{"formula": "Li₂WO₄", "sg": "P2₁/c, No. 14", "case": "window: 700 1400", "xc": "r2SCAN", "remark": "with a line 99% as strong at 759 cm⁻¹", "strongest Raman line between 700 and 1400 cm⁻¹ [cm⁻¹]": 857}
{"formula": "scheelite-type CaWO₄", "case": "window: 700 1400", "expt.": "highest zone-centre phonon 911 cm⁻¹ (room-temperature Raman scattering)", "xc": "PBEsol", "strongest Raman line between 700 and 1400 cm⁻¹ [cm⁻¹]": 899, "scattering efficiency of the strongest Raman line between 700 and 1400 cm⁻¹ [10⁻⁹ per cm and steradian]": 487.5, "scattering efficiency of all the Raman lines between 700 and 1400 cm⁻¹, longitudinal ones aside [10⁻⁹ per cm and steradian]": 561.0, "share of the strongest Raman line between 700 and 1400 cm⁻¹ in the area of all above 50 cm⁻¹, longitudinal ones aside [%]": 36, "highest vibration at Γ, without the longitudinal shift [cm⁻¹]": 906}